Rb$_{2}$CaHf$_{8}$N$_{12}$ in C2/m by DFT (r2SCAN) => density 8.88 g/cm³, cohesive energy 6.58 eV/atom
LiSi$_{11}$BO$_{24}$ in P1 by DFT (r2SCAN) => volume 20.5 Å³ per atom
Li3TaS4 in I-42m, (001) surface by HSE06, with the vacuum from r²SCAN+rVV10 => ionisation energy by HSE06 7.29 eV, electron affinity by HSE06 at the most stable face 4.11 eV
YNiIn in P$\bar{6}$2m by BEEF-vdW => formation energy -0.51 eV per atom
vacancy (CN = 4 site) neighboring Sn and Ga (Y$_{2}$O$_{3}$ host, Δμ(O) = −3 eV) by VASP (PBEsol, Makov-Payne) => depth of the first electron 2.53 eV, optical depth of the first electron 3.84 eV
SrNiF$_{6}$ in R$\bar{3}$m by r²SCAN+U => formation energy -2.65 eV per atom
AuGa in Pnma by DFT (PBEsol) => volume 17.4 Å³ per atom [experiment: volume = 17.14 Å³/atom (diffraction)]
BAs:Be (N_Be = 10^18.95 cm⁻³, T$_{growth}$ = 900 °C, anion share = 0.25) by our DFT code (r²SCAN) (remark: an upper limit) => log10 of the compensating charge per cm³ 12
stishovite (SiO$_{2}$), (100) surface plane by r²SCAN+rVV10 => semilocal ionisation energy 8.86 eV, semilocal electron affinity 2.31 eV [experiment: SiO2 (amorphous): ionisation energy = 9.4 eV; SiO2 (phase not stated): electron affinity = 0.9 eV]
CsRu$_{2}$S$_{2}$(001) surface in I4/mmm by DFT (PBE) => surface energy 0.22 J/m²
BaSc4Au3In in P4/nmm, (001) surface by DFT (r2SCAN) => surface energy 0.25 J/m²
Sr$_{3}$(BO$_{3}$)$_{2}$ in R$\bar{3}$c by DFT (r2SCAN) => volume 13.5 Å³ per atom [experiment: volume = 13.48 Å³/atom (diffraction)]
Rh on Rh(100), at 500 K and 0.02 ML/s by PBE barriers and bonds in kinetic Monte Carlo => log10 of the islands per cm² 12.73, seed left bare at 1 ML 11.6 %
Tl$_{11}$Sm$_{11}$In$_{2}$Se$_{24}$ in P$\bar{3}$m1 by r²SCAN+rVV10 => density 7.07 g/cm³, energy above competing phases 19 meV/atom
MgSnI$_{4}$ in P$\bar{3}$m1 by r²SCAN+rVV10 => volume 37.3 Å³ per atom
ScNi$_{2}$Si$_{2}$ in I4/mmm by DFT (r2SCAN) => volume 13.7 Å³ per atom
ThUPt4 in P4/nmm by DFT (r2SCAN) => formation energy -1.14 eV per atom
K$_{2}$GeWO$_{6}$ in Fm$\bar{3}$m by hybrid DFT (HSE06) => computed band gap 4.07 eV
WSe2: monolayer WSe2 with 2 O and 1 H added, and 1 Se removed, structure 0e02e1 by our DFT code (PBEsol) => energy from the start -0.26 eV
Mn⁴⁺-doped Rb$_{2}$GeF$_{6}$ at 6 GPa by our DFT code and PySCF (periodic CASCI) => ²E level 1.800 eV, Stokes shift of ⁴T2 0.408 eV, emission energy 1.800 eV
three-coordinate N in the HfO$_{2}$ layer of a HfO$_{2}$ (6 nm)/SiO$_{2}$ (1.28 nm) gate stack by HSE06 trap levels in multiphonon rate equations with Poisson's equation => log10 of the threshold drift in mV 0.718
BeSiN$_{2}$ in Pna2$_{1}$ by DFT (r2SCAN) => density 3.19 g/cm³, cohesive energy 5.88 eV/atom [experiment: BeSiN2 (wurtzite, P63mc): density = 3.24 g/cm³ (calculated from lattice parameters, X-ray)]
LaPdGe in I4$_{1}$md by DFT (PBEsol) => volume 22.4 Å³ per atom
GaZrSe in P4/nmm by r²SCAN+rVV10 => volume 19.2 Å³ per atom